Simulation summary

[B3LYP] AlOCl (Pmmn) (remark: it relaxed far from the starting structure): formation energy = -2.64 eV/atom; vs measured: formation enthalpy = -794.8 kJ/mol (powder, 298 K, solution calorimetry)
[r2SCAN+D3] β-Nb3Br8 (remark: with HSE06's ε∞): highest phonon at Γ with LO-TO splitting = 308 cm⁻¹
[r2SCAN+D3] Ni2HfGa (Fm-3m): volume = 13.5 Å³/atom; vs measured: volume = 13.81 Å³/atom (diffraction)
[optB88-vdW] TlSe-type TlInSe2: lattice constant a = 8.148 Å, lattice constant c = 6.953 Å; vs measured: a = 8.064, c = 6.833 Å (diffraction)
[AM05] rock salt LaS (Fm-3m): volume = 24.5 Å³/atom; vs measured: volume = 24.24 Å³/atom (diffraction)
[PBE0] Cs2HgSe2 (Pbam): calculated least direct gap = 3.49 eV; vs measured: optical gap = 3.0 eV (at an unstated temperature, by diffuse reflectance, on a powder)
[r2SCAN0] Li2GeO3 (Cmc21) (remark: of the electrons alone, at long wavelengths): refractive index = 1.64, birefringence = 0.0277; vs measured: refractive index = 1.73 (orthorhombic, at 589 nm, single value)
[PET-OMATPES (a learned potential that was trained on r2SCAN), at its own relaxed structure and not DFT's] Ruddlesden-Popper Sr2TiO4: volume = 13.7 Å³/atom; vs measured: volume = 13.58 Å³/atom (diffraction)
[r2SCAN+D4] ZnMn2O4 (I41/amd): lattice constant a = 5.705 Å, lattice constant c = 9.436 Å; vs measured: a = 5.74, c = 9.15 Å (hetaerolite)
[HSEsol] Li2PbGeS4 (I-42m): formation energy = -0.91 eV/atom
[vdW-DF-cx] A15 Cr3Ga (Pm-3n): lattice constant a = 4.544 Å; vs measured: a = 4.652 Å (diffraction)
[PBE0] Gd4GaSbS9 (Aea2) (remark: in its own antiferromagnetic order): net magnetic moment = 0.00 μB/atom
[BLYP] monoclinic Li2CO3: volume = 10.3 Å³/atom; vs measured: volume = 9.88 Å³/atom (diffraction)
[optB86b-vdW] PrPt (Pnma): formation energy = -1.13 eV/atom; vs measured: PrPt (Cmcm): formation enthalpy = -206.9 kJ/mol (298 K, high temperature calorimetry)
[vdW-DF-cx] tetragonal CsPb2Br5 (I4/mcm): volume = 33.1 Å³/atom
[mTASK] NbI5 (P-1), on the r2SCAN+rVV10 structure: calculated least direct gap = 1.32 eV
[DFT-LDA] filled skutterudite CeFe4P12 (Im-3): lattice constant a = 7.657 Å; vs measured: a = 7.791 Å (single crystal, 300 K, synchrotron X-ray azimuthal scan)
[GGA-PBEsol] LuNiSi3 (Cmmm): longitudinal speed of sound = 6.11 km/s, transverse speed of sound = 3.64 km/s, Debye temperature = 481 K
[rVV10] ε-Cu3Sn (Cmcm): lattice constant a = 5.602 Å, lattice constant b = 49.316 Å, lattice constant c = 4.325 Å; vs measured: a = 5.521, b = 47.781, c = 4.334 Å (293 K, diffraction, on the paper's own axes)
[vdW-DF2] B1 BaTe: lattice constant a = 7.211 Å; vs measured: a = 7.005 Å (B1)
[optB86b-vdW] rutile SnO2 (P42/mnm): formation energy = -1.81 eV/atom; vs measured: formation enthalpy = -577.6 kJ/mol, or -1.995 eV/atom (298 K)
[MACE-MPA-0 (a learned potential that was trained on PBE), at its own relaxed structure and not DFT's] cotunnite-type SrH2 (Pnma): formation energy = -0.53 eV/atom; vs measured: formation enthalpy = -176 kJ/mol, or -0.608 eV/atom (298 K, calorimetry)
[revTPSS] A15 V3Ge (Pm-3n): formation energy = -0.42 eV/atom; vs measured: formation enthalpy = -141.2 kJ/mol, or -0.3659 eV/atom (cubic, 298 K)
[r2SCAN+D3] γ-TiAl: lattice constant a = 2.794 Å, lattice constant c = 4.036 Å; vs measured: TiAl (tetragonal P4/mmm): a = 2.831, c = 4.067 Å (phase in multiphase Ta-doped Ti-Al alloy, XRD Rietveld refinement)